Computed values

| formula | symmetry | system | functional | remark | result | expt. |
|---|---|---|---|---|---|---|
| Cr3Si (trichromium silicide) | Fm-3m | - | LDA | - | cell volume per atom 10.9 Å³/atom | Cr3Si (Pm-3n): volume = 11.81 Å³/atom (diffraction) |
| NbW2Mo9 | Immm | - | r2SCAN | - | cell volume per atom 15.9 Å³/atom | - |
| PbGe8Si3 | P3m1 | pressurized to 2 GPa | GFN1-xTB (tight binding) | without LO-TO splitting | top zone-centre optical mode 393 cm^-1 | - |
| RuPt2Al4 intermetallic | R-3m | - | PET-OMAD-S (machine-learned potential) | - | polycrystalline shear modulus in the Voigt-Reuss-Hill approximation 87.79 GPa; aggregate Young's modulus Y (VRH) 223.1 GPa; C11 287.4 GPa; C12 106.2 GPa; C13 97.31 GPa; C33 281.7 GPa | - |
| Zn3PI3 | Pm | - | DD-r2SCANH | - | calculated VBM–CBM gap 3.62 eV | - |
| GaB2NP2 | P3m1 | - | PBEsol | - | calculated VBM–CBM gap 0.99 eV | - |
| TaNb5As2P4 | Imm2 | - | optB88-vdW | doubtful: it includes the strain energy of another functional's geometry | E_f -0.87 eV atom⁻¹ | - |
| barium gallium aluminum sulfide BaGaAlS4 | P4/nbm | - | BLYP | - | cell volume per atom 28.3 Å³/atom | - |
| KLiS | P-6m2 | - | SevenNet-0 (machine-learned potential) | - | C44 11.61 GPa; VRH Poisson's ratio 0.226; longitudinal sound velocity v_l (polycrystalline) 5.133 km s⁻¹; transverse wave speed c_T in a polycrystalline solid 3.055 km s⁻¹; elastic-constant Debye temperature T_D 351.3 K | - |
| HgCd3S2Te2 | P3m1 | - | HSEsol | - | electron effective mass 0.09 mₑ | - |
| TaPd | P4/nmm | -1.5% biaxial strain in the (001) plane | HISS | doubtful | average electron speed at the Fermi level 6.605 10⁵ m/s | - |
| Ta2Co intermetallic | I4/mcm | -3% (001) biaxial strain, out-of-plane dimension fixed | r2SCAN | - | mean nearest-neighbour distance 2.520 Å; shortest Co nearest-neighbour distance 2.483 Å; longest center-to-vertex distance in the Co coordination polyhedron 2.538 Å | - |